Task: estimate the LAK result for CuAu-ordered CuAlSe2 (remark: doubtful: it includes the strain energy of another functional's geometry).
Answer: formation energy -0.73 eV per atom

Task: estimate the MACE-MPA-0 (machine-learned potential) result for LiLa2AuO2Te2 (space group P-4m2) (+1.5% biaxial strain in the (001) plane).
Answer: volume 22.1 Å³ per atom

Q: What does PBEsol give for tetragonal La2ScZn (space group No. 99)?
A: The elastic constant C13 is 28.97 GPa, the elastic constant C33 is 45.63 GPa, the elastic constant C44 is 34.80 GPa, the Drude plasma energy (mean over directions) is 3.871 eV, the Drude plasma energy (in the basal plane) is 4.209 eV and the Drude plasma energy (along c) is 3.087 eV.

Task: estimate the WC result for cubic KRbNaBiF6 (space group No. 216).
Answer: calculated smallest direct gap 4.937 eV

Q: What does r2SCAN give for rhombohedral SrClBr (space group No. 166) (+1% biaxial strain in (11-20), no Poisson relaxation) (remark: without LO-TO splitting)?
A: The highest zone-center phonon is 171 cm⁻¹.

Task: estimate the HSE06+D3(BJ) result for rhombohedral As2Te3 (biaxial ε∥ = +1.6%, (0001) plane).
Answer: volume 26.4 Å³ per atom
When unstrained As2Te3 (C2/m) is measured, the volume is 28.25 Å³/atom (diffraction).

Q: What does SG4 give for cubic ScAgCuIn (space group No. 216)?
A: The calculated band gap is 0.00 eV.

Q: What does HSEsol give for hexagonal Y3NiZn2Al3 (space group No. 189)?
A: The calculated band gap is 0.00 eV.

Task: estimate the HSE06 result for La2AgP2O (space group C2/m).
Answer: electron effective mass 0.32 electron masses

Q: What does PBEsol give for LaNi2Ge (space group R-3m)?
A: The lowest optical phonon at the zone centre (negative if imaginary) is 86.92 cm⁻¹, the resistivity from phonons at 300 K (in the basal plane) is 16.01 μΩ cm, the resistivity from phonons at 300 K (along c) is 56.21 μΩ cm, the electron-phonon coupling constant λ is 0.407 and the electrons' mean free path at 300 K is 5.690 nm.

Task: estimate the r2SCAN+D3(BJ) result for monoclinic KNaNb2O6 (space group No. 6) (biaxial ε∥ = -0.75%, (001) plane).
Answer: mean electronic relative permittivity 4.786 and long-wavelength refractive index (mean over directions) 2.188
Measurements on Na0.5K0.5NbO3 (alloy, Amm2) find a refractive index of 2.23 (film, at 670 nm, along c, 298 K, approximate value, waveguide refractometry). Measurements on unstrained KNaNb2O6 (alloy, Amm2) find an electronic permittivity of 4.8 (99% dense, 295 K, oscillator fit to infrared reflectivity and THz spectra).

Task: estimate the PBEsol result for tetragonal LaRu2GeAs (space group No. 107).
Answer: bulk modulus 136 GPa

Q: What does HSE06+D3 give for orthorhombic CBrN (space group No. 59) (at a pressure of 8 GPa) (remark: without LO-TO splitting)?
A: The highest zone-center phonon is 2354 cm⁻¹.
In the lab, CBrN (Pmmn) at ambient pressure shows a highest zone-centre phonon of 2190 cm⁻¹ (polycrystal, 78 K, Raman).

Task: estimate the r2SCAN result for tetragonal Co4Al3GaGe4 (space group No. 107).
Answer: magnetic moment 0.19 μB per atom

Q: What does MACE-MPA-0 (machine-learned potential) give for TiPH (space group F-43m)?
A: The lowest optical phonon at the zone centre (negative if imaginary) is 276.6 cm⁻¹.

Q: What does GW (G₀W₀@PBE) give for monoclinic Ag2In2SeS3 (space group No. 5) (biaxial ε∥ = +1.5%, (001) plane)?
A: The calculated band gap is 0.98 eV.